First-principles data

At the r2SCAN+rVV10 level, KNb(BO3)2 in R-3 shows a magnetic moment of 0.0 μB/atom.

According to r²SCAN, Br2Pb in No. 136 has an average volume per atom of 39 Å^3/atom. Measurements on Br2Pb (Pnma) find a volume of 30.34 Å³/atom (diffraction).

At the isotropic Eliashberg theory in PBEsol level, Ca2InN in No. 63 shows a superconducting transition temperature from isotropic Eliashberg theory of 1.9 K. Measurements on it find a superconducting temperature of 0.6 K (from the heat capacity's jump, on a polycrystal).

At the PBEsol, harmonic level, MgRu2P2 in I4/mmm (element: Mg) shows a minimum PBEsol ω_opt at Γ (< 0 if imaginary) of 156 cm-1, a PBEsol maximum zone-center phonon frequency without the nonanalytic term of 519 cm-1, a lowest phonon frequency at cell-doubling q-points (PBEsol, negative if imaginary) of 79 cm-1, a largest imaginary phonon frequency from PBEsol (shown as negative, 0 if none) of 0 cm-1, a maximum lattice vibrational frequency at the PBEsol level of 519 cm-1 and a mean vibrational frequency calculated with the PBEsol functional of 251 cm-1.

At the PBEsol level, Al6NaSc in No. 225 shows a formation enthalpy of -0.1 eV atom⁻¹.

At the linear response in PBEsol level, AgBa in No. 221 shows an electron-phonon coupling constant λ of 0.57.

According to linear response in PBEsol, PSScZr in No. 123 has an electron-phonon coupling constant λ of 0.66.

According to r2SCAN+D4, Cl3IrTe6 in No. 167 has an average volume per atom of 29 Å^3/atom.

According to PBEsol with the coupling to phonons, CsCl-type YbZn has a linear specific heat coefficient of 4.19 mJ/(mol K²).

According to r2SCAN+rVV10, Br5CsSn2 in No. 46 has a formation enthalpy of -1.2 eV atom⁻¹.

According to r2SCAN, quasi-harmonic to first order, half-Heusler LiSbZn has a r2SCAN-calculated average linear thermal expansivity at T = 300 K of 18.0 ppm/K, a linear thermal expansivity α averaged from 300 K to 1000 K using the r2SCAN meta-GGA of 19.0 ppm/K and a r2SCAN-calculated mean Grüneisen constant at 300 K of 1.38.

At the r2SCAN+rVV10 level, Cs3Sb2I3Br6 in P3m1 shows a magnetic moment of 0.0 μB/atom.

According to PBEsol, ScHfCuZn in F-43m has a largest local moment of 0.17 μB, a spontaneous magnetization of 0.11 T, a magnitude of the spin polarization at the Fermi level of 39 % and a lowest energy among non-FM spin configurations, referenced to FM of 6 meV per magnetic atom.

At the r²SCAN level, BaMg2Sb2 in No. 139 shows a theoretical minimum direct energy gap of 1.02 eV.

According to r2SCAN+rVV10, BaHInPb in No. 160 has a formation enthalpy of -0.5 eV atom⁻¹.

According to r²SCAN, BiBrLi2Se2 in No. 160 has a magnetic moment of 0.0 μB/atom.